Computed values

optB86b-vdW gives CdCl2-type manganous chloride a site-resolved spin magnetic moment of Mn of 4.33 μ_B. revPBE+D3 predicts that lithiophilite (lithium manganese(II) phosphate) (remark: D3 may have made this false) has a site-resolved spin magnetic moment of Mn of 4.11 μ_B. Experimentally, it has an ordered moment of 4.29 μB (for Mn). SCAN gives pyrite-type manganese ditelluride (space group Pa-3) a site-resolved spin magnetic moment of Mn of 4.34 μ_B. Measurements on it find an ordered moment of 5 μB (pyrite, for Mn). optB88-vdW gives manganese(II) metasilicate clinopyroxene a site-resolved spin magnetic moment of Mn of 4.08 μ_B. HSE06+D3 predicts that caesium manganese bromide (CsMnBr$_3$) (space group P6$_3$/mmc) has a site-resolved spin magnetic moment of Mn of 4.52 μ_B. As measured, CsMnBr3 (P63/mmc) has an ordered moment of 3.3 μB (for Mn, extrapolated to 0 K, by neutron scattering). r2SCANh gives hexagonal Mn$_3$Ge a site-resolved spin magnetic moment of Mn of 4.16 μ_B. When it is measured, the ordered moment is 2.4 μB (D0_19, for Mn, 77 K, composition Mn3.4Ge). PBE0 predicts that orthorhombic terbium manganite (remark: 4f moments left out) has a site-resolved spin magnetic moment of Mn of 3.27 μ_B. Experimentally, it has an ordered moment of 3.95 μB (for Mn, the largest moment in an elliptical cycloid, at 12 K, by neutron diffraction, on a powder). MS2 gives half-Heusler MnIrSn a site-resolved spin magnetic moment of Mn of 3.76 μ_B.